rhombohedral ordered Ga<sub>0.25</sub>Al<sub>0.75</sub>N (R-3m) | DFT-PBEsol | theoretical electronic band gap 3.02 eV; vs experiment: Ga0.25Al0.75N (alloy, wurtzite, P63mc): band gap 5.25 eV (film, 300 K, deep-UV photoluminescence)
tetragonal AgAl<sub>2</sub>Sc<sub>3</sub> (P4/mmm), in the unit cell of Sc<sub>3</sub>CuAl<sub>2</sub> | DFT-PBEsol | DOS near E<sub>F</sub> (about ±0.2 eV) 0.656 states/eV per atom
tetragonal NOSrY (P4/mmm) | DFT-PBEsol | m<sub>h</sub>* (harmonic average over directions) 0.240 m_0 | Hill shear modulus 90.20 GPa | Young's modulus E in the Hill approximation 219.2 GPa | elastic stiffness coefficient c<sub>11</sub> 267.7 GPa | elastic stiffness coefficient c<sub>12</sub> 86.20 GPa
monoclinic Au<sub>2</sub>Sn<sub>2</sub>Sr (P2<sub>1</sub>/m) | PET-OMat-S (machine-learned potential) (remark: without LO-TO splitting) | highest-frequency Γ mode without LO–TO splitting 153 cm-1
tetragonal AgAlCu<sub>2</sub>S<sub>4</sub> (I-42m) | PET-OMat-S (machine-learned potential) (remark: without LO-TO splitting) | highest-frequency Γ mode without LO–TO splitting 417 cm-1
orthorhombic CuLaNiY (Amm2) | DFT-HSE06 | theoretical electronic band gap 0.00 eV
CdSn2Se2Te (P3m1), +3% biaxial strain in the (0001) plane | PET-MAD-S 1.6 (machine-learned potential) | V/N 28.5 A^3/atom
rhombohedral ordered Ca<sub>0.5</sub>Sr<sub>0.5</sub>F (R-3m) | DFT (LDA) | wavenumber of the lowest-lying optical phonon at the Brillouin zone centre (negative if imaginary) 88.33 cm-1